{"formula": "Nb2Se3", "sg": "P21/m", "xc": "SevenNet-0 (machine-learned potential)", "average volume per atom [Å^3/atom]": 20.9, "lab value": "volume = 20.02 Å³/atom (diffraction)"}
{"formula": "PdNiSn2", "sg": "P21/m", "xc": "DFT (LDA)", "average volume per atom [Å^3/atom]": 17.2}
{"formula": "ordered Hf0.5Zr0.5F4", "sg": "C222", "xc": "PBE+D3(BJ)", "average volume per atom [Å^3/atom]": 12.6}
{"formula": "MnZnAsCl", "sg": "Cm", "xc": "PBE+D3(BJ)", "average volume per atom [Å^3/atom]": 23.4}
{"formula": "Ta5Ge3", "sg": "I4/mcm", "case": "biaxial ε∥ = +0.5%, (001) plane", "xc": "DFT (r2SCAN)", "average volume per atom [Å^3/atom]": 16.6}
{"formula": "rocksalt ZnS", "sg": "Fm-3m", "xc": "revPBE", "average volume per atom [Å^3/atom]": 17.4, "lab value": "ZnS (P63mc): volume = 19.81 Å³/atom (diffraction)"}
{"formula": "CdH2O2", "sg": "P-3m1", "xc": "rev-vdW-DF2", "average volume per atom [Å^3/atom]": 10.0, "lab value": "CdH2O2 (Cm): volume = 9.85 Å³/atom (diffraction)"}
{"formula": "low cristobalite (SiO2)", "case": "P = 6 GPa", "xc": "PBE+D3(BJ)-ATM", "average volume per atom [Å^3/atom]": 11.5, "lab value": "SiO2 (P41212) at ambient pressure: volume = 14.40 Å³/atom (338 K, diffraction)"}
{"formula": "theta-Ni2Si", "case": "P = 10 GPa", "xc": "PET-MAD-S 1.6 (machine-learned potential)", "average volume per atom [Å^3/atom]": 10.2, "lab value": "Ni2Si (P63/mmc) at ambient pressure: volume = 10.51 Å³/atom (diffraction)"}
{"formula": "InAlPAs", "sg": "Pmm2", "xc": "PET-OMat-S+D3(BJ) (machine-learned potential)", "average volume per atom [Å^3/atom]": 24.0}
{"formula": "corundum-type In2O3", "case": "under uniaxial strain of +1.5% in the [0001] direction", "xc": "PET-OMat-S (machine-learned potential)", "average volume per atom [Å^3/atom]": 13.4, "lab value": "unstrained In2O3 (R-3c): volume = 12.61 Å³/atom (diffraction)"}
{"formula": "ordered AlP0.25As0.5Sb0.25", "sg": "Pm", "xc": "GFN1-xTB (tight binding)", "average volume per atom [Å^3/atom]": 22.3}
{"formula": "2H-SnS2", "xc": "PBE+D3(BJ)", "average volume per atom [Å^3/atom]": 22.5}
{"formula": "GeO2", "sg": "Pa-3", "case": "at 3 GPa", "xc": "LAK", "average volume per atom [Å^3/atom]": 8.8, "lab value": "GeO2 (P42/mnm) at ambient pressure: volume = 9.26 Å³/atom (diffraction)"}
{"formula": "ordered In0.75Ga0.25P", "sg": "R3m", "case": "under uniaxial strain of -1% in the [0001] direction", "xc": "GFN1-xTB (tight binding)", "average volume per atom [Å^3/atom]": 25.2}
{"formula": "CaLaAuSi3", "sg": "Amm2", "xc": "DFT (LDA)", "average volume per atom [Å^3/atom]": 20.9}